Q: What does PET-OMat-S+D3(BJ) (machine-learned potential) give for SrCa3S2Cl4 (space group Pm)?
A: The bulk modulus K is 26 GPa.

Q: What does HSE12 give for NaZr2VF11 (space group C2/m, No. 12)?
A: The calculated widest band gap in the vicinity of the Fermi level is 3.905 eV, the calculated E_LUMO − E_HOMO is 3.905 eV and the highest spin moment of any atom is 2.468 Bohr magnetons.

Q: What does r2SCAN give for the (100) facet of SrPdCuGe2 (space group I-4m2, No. 119) (4.3 Å thick)?
A: The surface formation energy is 0.95 J/m2.

Q: What does PBEsol give for GaAl3N3As (space group Pm, No. 6)?
A: The near-Fermi-level density of states (DOS, window half-width ≈ 0.4 eV) is 0.073 states/eV per atom.

Q: What does PBEsol+SOC give for a neutral Al vacancy (site 1 of 4) in In3GaAl4As8 (space group Pm) (32-atom cell) (remark: doubtful)?
A: The total spin magnetic moment of the cell is 1.067 Bohr magnetons.

Q: What does HSE06 give for a Hg dopant on an Al site (Hg_Al) (site 1 of 2) in Ga3Al2N4P (space group Cm, No. 8) (1 of 6 replaced) (remark: doubtful: it includes the strain energy of another functional's geometry)?
A: The energy of substitution is 5.13 eV.

Task: estimate the r2SCAN+D4 result for the (110) facet of CaAuInGa (space group C2/m, No. 12) (8.2 Å thick) (remark: doubtful).
Answer: near-Fermi-level density of states (DOS, window half-width ≈ 0.2 eV) 0.417 states/eV per atom

Task: estimate the r2SCAN result for neutral interstitial N (N_i) in Ta2V3Co (space group R-3m, No. 166) (24 atoms per supercell).
Answer: near-Fermi-level density of states (DOS, window half-width ≈ 0.4 eV) 0.955 states/eV per atom

Task: estimate the PBEsol result for Sb substituting for Sn (next to 1 Ge and 3 Si) in SnGe3Si3 (space group R3m) (25% Sb).
Answer: calculated E_LUMO − E_HOMO 0.000 eV

Task: estimate the PBEsol result for Cu2ZnAl2 (space group Pmmn).
Answer: cell volume per atom 14.3 Å³/atom

Q: What does PET-OMat-S (machine-learned potential) give for the (10-10) facet of gold (11.1 Å thick)?
A: The surface formation energy is 0.74 J/m2.
Experiment gives Au (Fm-3m) a mean surface energy of 1.41 J/m² (near melting point).

Task: estimate the MACE-MPA-0 (machine-learned potential) result for the (100) facet of strontium selenite (space group P2_1/m, No. 11) (8.4 Å thick).
Answer: surface formation energy 0.62 J/m2

Q: What does r2SCAN give for a S dopant on a Cl site (S_Cl) in a sheet of SbSeCl (1 of 12 replaced) (remark: doubtful)?
A: The electron work function is 5.86 eV.

Q: What does HSE06+D3(BJ) give for a 2D sheet of W4MoS6Te4 (space group Cm, No. 8) (1-layer-thick film) (remark: doubtful)?
A: The E_vac − E_CBM is 3.35 eV.

Task: estimate the LDA result for an In dopant on a Ge site (In_Ge) in GeSb4Se4 (space group P-3m1, No. 164) (1 of 4 replaced) (remark: doubtful: it includes the strain energy of another functional's geometry).
Answer: energy of substitution -0.47 eV

Q: What does r2SCAN give for NbPdGa (space group I4mm)?
A: The formation energy from the elements is -0.48 eV per atom.

Task: estimate the r2SCAN+D4 result for GaAl4B3N8 (space group Cm, No. 8).
Answer: calculated widest band gap in the vicinity of the Fermi level 4.704 eV and calculated E_LUMO − E_HOMO 4.704 eV

Task: estimate the r2SCAN result for MnFeCoPd (space group P4mm, No. 99) (remark: doubtful: it relaxed to a cell whose proportions differ from the given one's by over 8%).
Answer: near-Fermi-level density of states (DOS, window half-width ≈ 0.2 eV) 0.618 states/eV per atom, Fermi-surface average of v_F 3.349 10⁵ m/s, spin polarization near E_F -57.72 %, isotropic shear modulus μ (Hill approximation) 73.38 GPa, Young's modulus (Voigt–Reuss–Hill average) 189.4 GPa and single-crystal elastic constant C11 217.7 GPa

Q: What does PBEsol give for Se substituting for Te in Ag2SnSTe2 (space group Cm) (1 in 12)?
A: The a-axis lattice constant is 7.438 Å, the lattice parameter b is 13.18 Å, the lattice constant c is 7.052 Å, the average distance from the dopant site to its 4 nearest neighbors is 2.614 Å and the ΔV_atom/V_atom is -0.997 %.

Task: estimate the DD-r2SCANH result for a S dopant on an O site (S_O) (site 5 of 5) in H2CuSeO5 (space group P-1, No. 2) (1 of 20 replaced) (remark: doubtful).
Answer: calculated widest band gap in the vicinity of the Fermi level 4.192 eV

Q: What does r2SCAN+D3(BJ) give for Al3GaTeSe3 (space group Cm, No. 8)?
A: The orientationally averaged effective hole mass (harmonic average) is 0.368 m_0.

Task: estimate the PBEsol result for TiNb2Mn3 (space group P4/mmm, No. 123).
Answer: net spin moment 0.04 μB/atom

Q: What does HSE06 give for the (010) facet of TlNi3O6 (space group C2/m, No. 12) (16.9 Å thick)?
A: The calculated E_g is 1.29 eV.

Task: estimate the PBEsol result for a Mo dopant on a Pd site (Mo_Pd) (site 1 of 2) in PtPd4Se8 (space group R-3m, No. 166) (6.25% Mo doping).
Answer: near-Fermi-level density of states (DOS, window half-width ≈ 0.4 eV) 0.462 states/eV per atom

Q: What does PBEsol+SOC give for CsKNaUCl6 (space group F-43m)?
A: The net spin moment is 0.26 μB/atom.

Q: What does PBEsol give for zirconium(IV) nitride (space group R-3m, No. 166)?
A: The cell volume per atom is 12.0 Å³/atom.
As measured, Zr3N4 (I-43d) has a volume of 10.94 Å³/atom (diffraction).

Q: What does PBEsol give for HgZn3Se4 (space group Cm, No. 8)?
A: The isotropic shear modulus μ (Hill approximation) is 23.81 GPa, the Young's modulus (Voigt–Reuss–Hill average) is 63.18 GPa and the polycrystalline Poisson's ratio ν (Hill average) is 0.327.

Q: What does LDA give for PdAg3 (space group P6_3/mmc, No. 194)?
A: The near-Fermi-level density of states (DOS, window half-width ≈ 0.4 eV) is 0.297 states/eV per atom.

Q: What does PBEsol give for the (11-20) surface of NiAgF2 (space group R-3m) (5.8 Å film)?
A: The net spin moment is 0.46 μB/atom.

Q: What does rev-vdW-DF2 give for a Sc dopant on a Hf site (Sc_Hf) (next to 3 Se and 3 Te) in Hf3TiSe4Te4 (space group P3m1, No. 156) (1 of 9 replaced)?
A: The near-Fermi-level density of states (DOS, window half-width ≈ 0.4 eV) is 0.314 states/eV per atom.

Task: estimate the SevenNet-l3i5 (machine-learned potential) result for a neutral Cl-site vacancy (V_Cl) in Rb2PdF3Cl (space group Amm2, No. 38) (28-atom cell, chemical potentials of the pure elements).
Answer: E_f 1.76 eV

Task: estimate the r2SCAN result for CsNaPtAs2 (space group Cmcm, No. 63).
Answer: conduction-band effective mass 0.97 m_0